Crystal  Symmetry  System  Functional  Result  experimental value
In2AlP3  Cm  -  LDA  calculated energy gap 1.16 eV  -
hexagonal Ni1 V5  P6₃/mmc  constrained to the Ta₅Ni lattice  PBEsol  magnetic moment per atom 0.07 μB per atom  -
Mg3Cd2HgTe6  Cm  +1.5% uniaxial strain along [100]  r2SCAN  calculated energy gap 1.37 eV  -
tetragonal InO (indium(II) oxide)  P4₁2₁2  -  r2SCAN  single-crystal elastic constant C13 57.59 GPa; single-crystal elastic constant C33 135.1 GPa; single-crystal elastic constant C44 22.35 GPa; VRH Poisson's ratio 0.368  -
monoclinic Ge4 In4 S1 Te3  Pm  -  HSE06+D3(BJ)  calculated energy gap 0.45 eV  -
trigonal Al2 La3 O9 Ti1  P-3m1  under biaxial strain of +3% in the (11-20) plane, other dimensions fixed  MACE-MPA-0 (machine-learned potential)  strain energy 28.39 meV/atom; mean in-plane normal stress in the tension-positive convention 12.32 GPa  -
tetragonal Cl6 Cs2 Sc1 Tl1  P4/mmm  -  r2SCAN  V/N 33.6 Å³/atom  -
monoclinic C₇H₅IO₂  P2₁  under an applied pressure of 4.5 GPa  DD-r2SCANH  calculated Eg (direct) 3.168 eV  -
tetragonal Ba2 Mg3 O2 Sb2  I4/mmm  constrained to the Ba₂Mn₃Sb₂O₂ lattice  HSE06  calculated Eg (direct) 1.482 eV  -
monoclinic Ag4 Fe2 S1 Se7 Sn2  Pm  under an applied pressure of 2 GPa  r2SCAN  maximum distance from S to its first-shell neighbors 2.503 Å; ΔV/V0 -3.524 %  -
Ge6Si5C3  Cm  -  PET-OMAD-S (machine-learned potential)  VRH shear modulus G 62.86 GPa; Young's modulus (Voigt–Reuss–Hill average) 157.9 GPa; VRH Poisson's ratio 0.256; Vickers hardness HV from an empirical formula 9.492 GPa; longitudinal wave speed cL in a polycrystal 6.596 km/s; transverse sound velocity vt of the polycrystalline aggregate 3.777 km/s  -
monoclinic Ir1 Sn1 Te4  P2/m  -  r2SCAN+D3(BJ)  E_form -0.27 eV atom⁻¹  -
rhombohedral CsBrF₆ (cesium hexafluorobromate(V))  R-3m  +3% strain applied along the [0001] axis  HSE06  V/N 20.1 Å³/atom  unstrained CsBrF6 (R-3): volume 17.48 Å³/atom (diffraction)
monoclinic Co3 O6 Rb1  C2/m  -2% isotropic strain within the (010) plane  r2SCAN  calculated energy gap 0.00 eV  -
rhombohedral Bi1 In1 Te3  R3m  -  rVV10  E_form -0.22 eV atom⁻¹  -
alpha-cristobalite silicon(IV) oxide  P4₁2₁2  under +2.25% shear between [001] and [100]  PBEsol  calculated energy gap 5.62 eV  unstrained SiO2 (phase not stated): band gap 9.0 eV (indirect)